First-principles data

[r2SCAN] BaPdNiSi (R3m): resistivity from phonons at 300 K (in the basal plane) = 13.08 μΩ cm, resistivity from phonons at 300 K (along c) = 154.6 μΩ cm, electron-phonon coupling constant λ = 0.493, electrons' mean free path at 300 K = 5.927 nm
[r2SCAN] Y2GaSb4 (P-4m2): resistivity from phonons at 300 K (in the basal plane) = 25.61 μΩ cm, resistivity from phonons at 300 K (along c) = 220.4 μΩ cm, electron-phonon coupling constant λ = 0.999, electrons' mean free path at 300 K = 8.171 nm
[PBEsol] LaNi2Si (R-3m): resistivity from phonons at 300 K (in the basal plane) = 14.07 μΩ cm, resistivity from phonons at 300 K (along c) = 46.70 μΩ cm, electron-phonon coupling constant λ = 0.419, electrons' mean free path at 300 K = 6.377 nm
[r2SCAN] Sc3Sb2Se (P-3m1), on the lattice of Y3Sb2Se: resistivity from phonons at 300 K (in the basal plane) = 53.96 μΩ cm, resistivity from phonons at 300 K (along c) = 55.68 μΩ cm, electron-phonon coupling constant λ = 0.385, electrons' mean free path at 300 K = 4.477 nm
[r2SCAN] HfZrVN3 (P-6m2) (remark: doubtful): resistivity from phonons at 300 K (in the basal plane) = 120.6 μΩ cm, resistivity from phonons at 300 K (along c) = 111.7 μΩ cm, electron-phonon coupling constant λ = 0.975, electrons' mean free path at 300 K = 1.422 nm
[r2SCAN] TiGeAs (P4/nmm): resistivity from phonons at 300 K (in the basal plane) = 16.98 μΩ cm, resistivity from phonons at 300 K (along c) = 105.9 μΩ cm, electron-phonon coupling constant λ = 0.506, electrons' mean free path at 300 K = 7.538 nm
[PBEsol] Hf2InC MAX phase (P6_3/mmc), at 12 GPa: resistivity from phonons at 300 K (in the basal plane) = 7.930 μΩ cm, resistivity from phonons at 300 K (along c) = 36.51 μΩ cm, electron-phonon coupling constant λ = 0.154, electrons' mean free path at 300 K = 17.43 nm [lab value: Hf2InC (211 MAX phase, P63/mmc) at ambient pressure: resistivity 55 μΩ cm (300 K); Hf2InC (P63/mmc) at ambient pressure: resistivity 20 μΩ cm (polycrystal, 295 K)]
[r2SCAN] TaNb2W3 (P4/mmm): resistivity from phonons at 300 K (in the basal plane) = 5.772 μΩ cm, resistivity from phonons at 300 K (along c) = 7.012 μΩ cm, electron-phonon coupling constant λ = 0.388, electrons' mean free path at 300 K = 12.73 nm
[r2SCAN] Ta3C2 (R-3m): resistivity from phonons at 300 K (in the basal plane) = 18.86 μΩ cm, resistivity from phonons at 300 K (along c) = 9.448 μΩ cm, electron-phonon coupling constant λ = 0.377, electrons' mean free path at 300 K = 9.514 nm
[PBEsol] Mg3Cu3In (R-3m), on the lattice of Mg3Rh3In: resistivity from phonons at 300 K (in the basal plane) = 6.575 μΩ cm, resistivity from phonons at 300 K (along c) = 9.873 μΩ cm, electron-phonon coupling constant λ = 0.352, electrons' mean free path at 300 K = 13.32 nm
[r2SCAN] SrMgIrGa (R3m): resistivity from phonons at 300 K (in the basal plane) = 21.93 μΩ cm, resistivity from phonons at 300 K (along c) = 156.6 μΩ cm, electron-phonon coupling constant λ = 0.508, electrons' mean free path at 300 K = 5.541 nm
[r2SCAN] SrAgIn2Ge (I4mm): resistivity from phonons at 300 K (in the basal plane) = 12.08 μΩ cm, resistivity from phonons at 300 K (along c) = 67.48 μΩ cm, electron-phonon coupling constant λ = 0.257, electrons' mean free path at 300 K = 17.94 nm
[r2SCAN] TiGaAl (P4/nmm), on the lattice of HfGaAl: resistivity from phonons at 300 K (in the basal plane) = 44.95 μΩ cm, resistivity from phonons at 300 K (along c) = 36.23 μΩ cm, electron-phonon coupling constant λ = 0.443, electrons' mean free path at 300 K = 4.839 nm
[r2SCAN] PtAl (P3m1): resistivity from phonons at 300 K (in the basal plane) = 16.32 μΩ cm, resistivity from phonons at 300 K (along c) = 23.19 μΩ cm, electron-phonon coupling constant λ = 0.411, electrons' mean free path at 300 K = 9.544 nm [lab value: PtAl (cubic chiral B20 (FeSi type), P213): resistivity 51 μΩ cm (single crystal, 300 K, electrical transport)]
[PBEsol] LaLu2Zn (P4mm), on the lattice of LaSc2Zn: resistivity from phonons at 300 K (in the basal plane) = 47.41 μΩ cm, resistivity from phonons at 300 K (along c) = 115.1 μΩ cm, electron-phonon coupling constant λ = 0.625, electrons' mean free path at 300 K = 2.585 nm
[r2SCAN] Hf2AgIn (P4/mmm): resistivity from phonons at 300 K (in the basal plane) = 23.01 μΩ cm, resistivity from phonons at 300 K (along c) = 35.04 μΩ cm, electron-phonon coupling constant λ = 0.460, electrons' mean free path at 300 K = 5.776 nm
[r2SCAN] Pd2In2Sn (P-3m1): resistivity from phonons at 300 K (in the basal plane) = 10.13 μΩ cm, resistivity from phonons at 300 K (along c) = 23.94 μΩ cm, electron-phonon coupling constant λ = 0.282, electrons' mean free path at 300 K = 14.89 nm
[r2SCAN] CaPtAuIn (R3m), on the lattice of SrPtAuIn: resistivity from phonons at 300 K (in the basal plane) = 21.31 μΩ cm, resistivity from phonons at 300 K (along c) = 97.78 μΩ cm, electron-phonon coupling constant λ = 0.871, electrons' mean free path at 300 K = 4.526 nm
[PBEsol] Ti2W (P-3m1): resistivity from phonons at 300 K (in the basal plane) = 53.40 μΩ cm, resistivity from phonons at 300 K (along c) = 26.25 μΩ cm, electron-phonon coupling constant λ = 1.070, electrons' mean free path at 300 K = 2.031 nm
[r2SCAN] Ti2InN (R3m): resistivity from phonons at 300 K (in the basal plane) = 26.91 μΩ cm, resistivity from phonons at 300 K (along c) = 73.73 μΩ cm, electron-phonon coupling constant λ = 0.420, electrons' mean free path at 300 K = 5.461 nm
[PBEsol] Mg3Y3CuSi2 (P-62m) (remark: doubtful): resistivity from phonons at 300 K (in the basal plane) = 86.65 μΩ cm, resistivity from phonons at 300 K (along c) = 36.85 μΩ cm, electron-phonon coupling constant λ = 0.137, electrons' mean free path at 300 K = 12.19 nm
[r2SCAN] ScZrRuRh (P4mm): resistivity from phonons at 300 K (in the basal plane) = 10.43 μΩ cm, resistivity from phonons at 300 K (along c) = 16.28 μΩ cm, electron-phonon coupling constant λ = 0.149, electrons' mean free path at 300 K = 23.99 nm
[PBEsol] Sc3Rh2In3 (P-62m): resistivity from phonons at 300 K (in the basal plane) = 31.67 μΩ cm, resistivity from phonons at 300 K (along c) = 19.28 μΩ cm, electron-phonon coupling constant λ = 0.408, electrons' mean free path at 300 K = 5.315 nm
[r2SCAN] HfW3 (P4/mmm): resistivity from phonons at 300 K (in the basal plane) = 8.998 μΩ cm, resistivity from phonons at 300 K (along c) = 9.716 μΩ cm, electron-phonon coupling constant λ = 0.503, electrons' mean free path at 300 K = 8.503 nm